| formula | space group | experimental value | theory | remark | result |
|---|---|---|---|---|---|
| hexagonal ZnS | - | a = 3.822, c = 6.259 Å (hexagonal) | HSE06 | - | lattice constant a 3.835 Å; lattice constant c 6.276 Å |
| monoclinic NaB3O5 | P2_1/c, no. 14 | formation enthalpy = -2299.1 kJ/mol (monoclinic, 298 K) | rev-vdW-DF2 | - | formation energy -2.48 eV/atom |
| LiMgVO4 | Cmcm | - | r²SCAN0 | - | formation energy -2.77 eV/atom |
| Os | P63/mmc | bulk modulus = 400 GPa (hcp, approximate value) | revTPSS | - | bulk modulus 442 GPa |
| CdO | Fm-3m | zone-centre LO phonon = 527 cm⁻¹ (cubic) | MS2 | the same as its TO mode, since it is a metal in this method | LO phonon at Γ 262 cm⁻¹ |
| monoclinic europium tungsten oxide (Eu2W3O12) | C2/c, no. 15 | - | LDA | - | formation energy -2.74 eV/atom |
| cubic TiSrO3 | Pm-3m, no. 221 | smallest direct gap = 3.74 eV (photoelectrolysis quantum efficiency) | r²SCANh | - | theoretical least direct gap 3.47 eV |
| BaGa2Ge2O8 | P21/c | - | HSE06 | - | theoretical least direct gap 5.33 eV |
| rhombohedral Be2SiO4 | R-3, no. 148 | a = 12.45, c = 8.23 Å (phenakite) | r²SCAN+D4 | - | lattice constant a 12.432 Å; lattice constant c 8.222 Å |
| cubic vacancy-ordered double perovskite Rb2TeI6 | - | - | HSE06, corrected for spin-orbit coupling | - | theoretical least direct gap 1.98 eV |
| orthorhombic ZrGeTe4 | Cmc2_1, no. 36 | band gap = 0.5 eV (photoresponse onset) | r²SCAN+D4 | - | theoretical band gap 0.52 eV |
| monazite-type CrSrO4 | - | a = 7.065, b = 7.376, c = 6.741 Å (monazite-type, P21/n setting, powder XRD, on the paper's own axes) | HSE06+D3 | - | lattice constant a 6.684 Å; lattice constant b 7.336 Å; lattice constant c 8.532 Å; cell angle β 126.61 degrees |
| orthorhombic NaAsSe2 | Pbca, no. 61 | - | SCAN | - | formation energy -0.64 eV/atom |
| orthorhombic Dy2Ba3P4S16 | Pbcn, no. 60 | - | HSEsol | 4f levels left out | theoretical band gap 3.34 eV |
| cadmium telluride (CdTe) | - | zone-centre TO phonon = 141.7 cm⁻¹ (300 K, FTIR reflectivity fit) | BEEF-vdW | - | TO phonon at Γ 127 cm⁻¹ |
| Fe3Al | Fm-3m | bulk modulus = 144 GPa (single crystal, single-crystal elastic constants) | rev-vdW-DF2 | - | bulk modulus 185 GPa |
| A-La2O3 | - | bulk modulus = 113 GPa (A-type hexagonal) | BLYP, Reuss's bound, as under hydrostatic pressure | - | bulk modulus 103 GPa |
| aluminum arsenide (AlAs) | - | band gap = 2.16 eV | r²SCANh | - | theoretical band gap 2.26 eV |
| Ba3NiSb2O9 | P63mc | a = 5.837, c = 14.392 Å (diffraction) | HSE06 | - | lattice constant a 5.796 Å; lattice constant c 14.305 Å |
| antifluorite K2S | - | volume = 33.65 Å³/atom (diffraction) | SCAN | - | volume 33.4 Å³/atom |
| 2-MnP4 | P-1 | - | r²SCAN+D3 | - | magnetic moment 0.00 μB/atom |
| MnSiO3 | P21/c | MnSiO3 (rhodonite, P-1): formation enthalpy = -1320.9 kJ/mol (298.15 K) | MS2 | - | formation energy -2.33 eV/atom |
| cubic LaV2Al20 intermetallic | Fd-3m, no. 227 | Debye temperature = 525 K (CeCr2Al20-type cubic, ceramic, calorimetric, heat capacity) | MS2 | - | longitudinal speed of sound 7.30 km/s; transverse speed of sound 4.33 km/s; Debye temperature 560 K |
| CaGeO3 perovskite | Pnma | CaGeO3 (P-1): formation enthalpy = -1280 kJ/mol (298 K, thermochemical tables) | MS2 | - | formation energy -2.36 eV/atom |
| orthorhombic I | Cmce | Debye temperature = 106 K (calorimetric, heat capacity Debye fit) | rev-vdW-DF2 | - | longitudinal speed of sound 2.30 km/s; transverse speed of sound 1.37 km/s; Debye temperature 117 K |
| orthorhombic rubidium copper zirconium selenide (RbCuZrSe3) | Cmcm, no. 63 | a = 3.895 Å (single crystal, 293 K, single-crystal X-ray diffraction, on the paper's own axes) | PBE | - | lattice constant a 3.926 Å; lattice constant b 15.601 Å; lattice constant c 10.249 Å |
| orthorhombic ZnCs2Ge3Te8 | P2_12_12_1, no. 19 | volume = 35.86 Å³/atom (293 K, diffraction) | vdW-DF2 | - | volume 41.5 Å³/atom |
| Ruddlesden-Popper Zr2Ba3S7 | P4_2/mnm, no. 136 | band gap = 1.28 eV (single crystal, 295 K, photoluminescence peak) | HSE06+D3 | - | theoretical band gap 1.54 eV |
| monticellite (MgCaSiO4) | - | bulk modulus = 113 GPa (monticellite, single crystal, pressure derivative assumed 4, static compression XRD) | r²SCANh | - | bulk modulus 113 GPa |
| Li2ZnSnSe4 | Pc | a = 6.685, b = 7.03 Å (single crystal, 296 K, single-crystal X-ray diffraction, on the paper's own axes) | PBE | - | lattice constant a 6.794 Å; lattice constant b 7.142 Å; lattice constant c 10.821 Å; cell angle β 128.80 degrees |
| CsCl-type CsI | Pm-3m, no. 221 | zone-centre LO phonon = 85 cm⁻¹ (CsCl type, infrared reflectivity oscillator fit) | r²SCAN+rVV10 | - | highest phonon at Γ with LO-TO splitting 92.0 cm⁻¹; LO phonon at Γ 92.0 cm⁻¹ |
| langasite-type TaGa3Ca3Si2O14 | - | - | PBE0 | - | formation energy -2.78 eV/atom |